crystal  space group  system  lab value  method  remark  result
tetragonal lanthanum iron aluminum oxide (La₂FeAlO₆)  P4/mmm, no. 123  -  -  DFT-PBEsol  -  heat of formation -3.0 eV per atom
orthorhombic ordered NiGe₀.₅Si₀.₅  Pmc2₁, no. 26  +2.25% shear strain between [010] and [001]  -  LAK  -  DOS near EF (about ±0.2 eV) 0.285 states/eV per atom
cubic CoLaO₃  Pm-3m, no. 221  -  a = 3.82 Å (diffraction); CoLaO3 (R-3c): density = 7280 kg/m³ (298 K, from lattice constants)  DFT-PBE  -  cell length a 3.835 Å; density 7.239 g/cc; mean nearest-neighbour distance 2.076 Å
trigonal PdFe₂Co intermetallic  P3m1, no. 156  -  -  DFT-PBEsol  -  total magnetic moment per atom 1.8 Bohr magnetons per atom
hexagonal niobium tungsten sulfide (NbWS₄)  P-6m2, no. 187  -  -  DFT (LDA)  -  DOS near EF (about ±0.2 eV) 0.448 states/eV per atom
orthorhombic Zn₂Mg₂S₃Se  Amm2, no. 38  -1% biaxial strain in the (100) plane  -  PW91  -  mh* (harmonic average over directions) 0.477 m_e
rhombohedral InSc₃BN₅  R3m, no. 160  -  -  SevenNet-0 (machine-learned potential)  -  atomic volume 10 Å³/atom
RuNiSi4  P4/mmm  -  -  MACE-MPA-0 (machine-learned potential)  doubtful: it relaxed to a cell whose proportions differ from the given one's by over 8%  atomic volume 14 Å³/atom
tetragonal copper zinc tin oxide (Cu₂ZnSnO₄)  P4mm, no. 99  at 4 GPa  -  LDA+U  -  computed band gap Eg 0.0 eV
tetragonal MnPd intermetallic  P4/mmm, no. 123  -  volume = 14.84 Å³/atom (diffraction)  PBE+rVV10L  -  atomic volume 14 Å³/atom
zincblende AlP  F-43m, no. 216  -1% biaxial strain in the (110) plane  -  DFT-PBE  -  softest optical mode frequency at q = 0 (negative if unstable) 431.7 cm⁻¹
tetragonal LaYPt₄Ga₄ intermetallic  P4mm, no. 99  +2% biaxial strain in the (001) plane, other dimensions held  -  DFT-PBEsol  -  energy relative to the unstrained structure 12.45 meV/atom; average in-plane stress (tensile positive) 4.734 GPa
tetragonal cadmium magnesium tungsten oxide (Cd₂MgWO₆)  I4/m, no. 87  on the lattice of Sr2MgWO6  -  PBEsol0  -  computed band gap Eg 3.3 eV
monoclinic ordered Sc₀.₈₇₅Al₀.₁₂₅N  C2/m, no. 12  -2.4% uniaxial strain along [100]  -  DFT-PBEsol  -  energy relative to the unstrained structure 7.740 meV/atom; uniaxial stress σ (positive in tension) -9.642 GPa
hexagonal TiNiGa intermetallic  P-62m, no. 189  -  -  MS2  -  computed band gap Eg 0.0 eV
trigonal magnesium zinc oxide (MgZn₂O₃)  P3m1, no. 156  at 12 GPa  -  DFT-PBE  -  CBM effective mass 0.23 m_e